Simulation summary

GGA-PBEsol run on Ca3Ga3Sn2VO14 (space group P321) finished: mean atomic volume = 12.8 Å³ per atom
MACE-MPA-0 (machine-learned potential) run on In4SeS (space group Amm2) finished: mean atomic volume = 27.5 Å³ per atom
MACE-MPA-0 (machine-learned potential) run on Pb2Zn2SeTe3 (space group P-4m2) finished: mean atomic volume = 36.0 Å³ per atom
r²SCAN run on RhPtNiGa (space group F-43m), +0.75% biaxial strain in the (110) plane finished: mean atomic volume = 13.5 Å³ per atom
HSE run on Ag4Au5Pd (space group P2/m) finished: mean atomic volume = 17.3 Å³ per atom
GGA-PBEsol run on CdZrSi2O7 (space group C2), -1.5% uniaxial strain along [100] finished: mean atomic volume = 12.3 Å³ per atom
r²SCAN run on HfScIr2 (space group P42/mmc), +2.4% uniaxial strain along [100] finished: mean atomic volume = 17.1 Å³ per atom
GGA-PBEsol run on Hf2VNi3 (space group R-3m) finished: mean atomic volume = 14.0 Å³ per atom
r²SCAN run on Ti2TaCu6 (space group P6/mmm), at 6 GPa finished: mean atomic volume = 12.8 Å³ per atom
GGA-PBEsol run on Ti2Co (space group I4/mmm) finished: mean atomic volume = 13.7 Å³ per atom [measured: Ti2Co (Fd-3m): volume 12.70 Å³/atom (diffraction)]
PET-OMAD-S+D3(BJ) (machine-learned potential) run on BAsH5Br (space group Cmc21) finished: mean atomic volume = 13.4 Å³ per atom
r²SCAN run on K2TiPoO6 (space group Fm-3m) finished: mean atomic volume = 12.9 Å³ per atom
BEEF-vdW run on CrRh4NiAl2 (space group P4/mmm) finished: mean atomic volume = 13.6 Å³ per atom
HSE06+D3(BJ) run on Te2BiAsCl2 (space group Cm) finished: mean atomic volume = 28.5 Å³ per atom
GGA-PBEsol run on PdAu3In6 (space group P3m1) finished: mean atomic volume = 22.2 Å³ per atom
OFR2 run on ScTiFe2 (space group P4/mmm) finished: mean atomic volume = 13.5 Å³ per atom
MACE-MPA-0 (machine-learned potential) run on Sc5Sb4Se (space group Immm) finished: mean atomic volume = 24.6 Å³ per atom
HSE03 run on Sc3Au4 (space group I4/mmm) finished: mean atomic volume = 19.5 Å³ per atom
GGA-PBEsol run on Hf3Mn2Ag (space group P4/mmm), at 10 GPa finished: mean atomic volume = 15.5 Å³ per atom
PET-OMat-S (machine-learned potential) run on TaFe6Cd (space group P4/mmm) finished: mean atomic volume = 13.3 Å³ per atom
HSE run on ZnWO4 (space group Pnc2) finished: mean atomic volume = 11.2 Å³ per atom [measured: ZnWO4 (P2/c): volume 11.03 Å³/atom (diffraction)]
MACE-MPA-0 (machine-learned potential) run on PbGe9 (space group I-4m2) finished: mean atomic volume = 25.0 Å³ per atom
GGA-PBEsol run on Mg4Sn2STe5 (space group P3m1) finished: mean atomic volume = 26.3 Å³ per atom
r²SCAN run on L12 ZrAl3 (space group Pm-3m) finished: mean atomic volume = 17.0 Å³ per atom [measured: ZrAl3 (I4/mmm): volume 17.26 Å³/atom (diffraction)]
HSE run on Pb5SSe4 (space group C2/m) finished: mean atomic volume = 28.8 Å³ per atom
GGA-PBEsol run on MgAg2SnS4 (space group I-42m) finished: mean atomic volume = 23.2 Å³ per atom
MACE-MPA-0 (machine-learned potential) run on Y6ScGaN8 (space group P2/m) finished: mean atomic volume = 13.8 Å³ per atom
r²SCAN run on Zn7S3Se4 (space group Imm2), +0.5% biaxial strain in the (001) plane finished: mean atomic volume = 21.4 Å³ per atom
GGA-PBEsol run on AlB5N3P3 (space group Cm) finished: mean atomic volume = 9.3 Å³ per atom
PET-MAD-S 1.6 (machine-learned potential) run on WMoRuCu (space group Pmm2) finished: mean atomic volume = 14.2 Å³ per atom
r2SCAN+D3(BJ) run on SnS2 (space group R-3m), +1% biaxial strain in the (10-10) plane finished: mean atomic volume = 23.4 Å³ per atom
PET-OMAD-S (machine-learned potential) run on NiAs-type MgTe (space group P63/mmc), +1% uniaxial strain along [11-20] finished: mean atomic volume = 25.8 Å³ per atom [measured: unstrained MgTe (P63mc): volume 32.42 Å³/atom (diffraction)]